LDA predicts that a sheet of Al2GeI2 has a computed band gap Eg of 0.00 eV.
WC gives Co1 Hf2 P1 in P2₁/m, no. 11 a computed band gap Eg of 0.00 eV.
In experiments on CsCdBr3 (P63/mmc), the optical gap is 4.1 eV (experimental value quoted from earlier work). PBE+D3(BJ) gives hexagonal CsCdBr₃ a computed band gap Eg of 2.98 eV.
When HfSe2 (P-3m1) is measured, the band gap is 1.1 eV. HSE06@PBE predicts that CdI2-type HfSe₂ has a computed band gap Eg of 1.01 eV.
Experimentally, ZnS (P63mc) has a band gap of 3.85 eV (4H). HSE06@PBE predicts that 4H-ZnS in P6₃mc, no. 186 has a computed band gap Eg of 3.45 eV.
r²SCAN gives InGa2AlP4 in Pm a computed band gap Eg of 1.65 eV.
HSE06@PBE gives In2AlGaN4 in Pm (2 + 2 superlattice) a computed band gap Eg of 1.90 eV.
HSE06@PBE predicts that a sheet of PbBr2 has a computed band gap Eg of 3.65 eV.